| crystal | space group | case | expt. | method | remark | result |
|---|---|---|---|---|---|---|
| zinc-blende ZnSe | F-43m | at 1.5 GPa | ZnSe (F-43m) at ambient pressure: volume 22.76 Å³/atom (diffraction) | PBE+D3(BJ) | - | cell volume per atom 22.4 Å3/atom |
| rhombohedral MoTiC | R3m | - | - | RPBE | - | electronic density of states near the Fermi level (within about 0.2 eV) 0.743 states/eV per atom; average electron speed at the Fermi level 2.526 10⁵ m/s |
| Na2LiY3S6 | C2/m | - | - | LDA | doubtful | m_e* 0.47 mₑ |
| tetragonal NbTaN | P4/nmm | - | - | RPBE | - | cell volume per atom 13.5 Å3/atom |